{"formula": "NaNbO3", "sg": "R3m, no. 160", "xc": "GGA-PBE", "cell volume per atom [Å3/atom]": 13, "expt.": "NaNbO3 (Pbcm): volume 11.92 Å³/atom (diffraction)"}
{"formula": "ordered Mg0.5Zn0.5O", "sg": "C2, no. 5", "case": "uniaxial strain ∥ [010]: -0.75%", "xc": "GGA-PBEsol", "cell volume per atom [Å3/atom]": 12}
{"formula": "TiWO5", "sg": "Pm, no. 6", "case": "at 7.5 GPa", "xc": "GGA-PBEsol", "cell volume per atom [Å3/atom]": 11}
{"formula": "NiTi2S2Se2", "sg": "Cm, no. 8", "xc": "GGA-PBEsol", "cell volume per atom [Å3/atom]": 16}
{"formula": "stannite Cu2MnSnS4", "xc": "GGA-PBEsol", "cell volume per atom [Å3/atom]": 20}
{"formula": "MgPbO2", "sg": "P4/nmm, no. 129", "xc": "LAK", "cell volume per atom [Å3/atom]": 19}
{"formula": "ordered Sn0.0625Ge0.0625Si0.875", "sg": "P-42m, no. 111", "case": "-1.6% equibiaxial strain in (001)", "xc": "GGA-PBE", "cell volume per atom [Å3/atom]": 21}
{"formula": "In4N2PSb", "sg": "Cm, no. 8", "xc": "r²SCAN", "cell volume per atom [Å3/atom]": 22}
{"formula": "In5AlN6", "sg": "P-4m2, no. 115", "case": "+1.5% equibiaxial strain in (001)", "xc": "GFN1-xTB (tight binding)", "cell volume per atom [Å3/atom]": 17}
{"formula": "rock-salt HfN", "case": "uniaxial strain ∥ [001]: -3%", "xc": "RPBE", "cell volume per atom [Å3/atom]": 12, "expt.": "unstrained HfN (Fm-3m): volume 11.53 Å³/atom (diffraction)"}
{"formula": "Li4NiZnSi2", "sg": "P-3m1, no. 164", "xc": "GGA-PBE", "cell volume per atom [Å3/atom]": 15}
{"formula": "MoPdGe", "sg": "P4/nmm, no. 129", "xc": "GGA-PBEsol", "cell volume per atom [Å3/atom]": 16}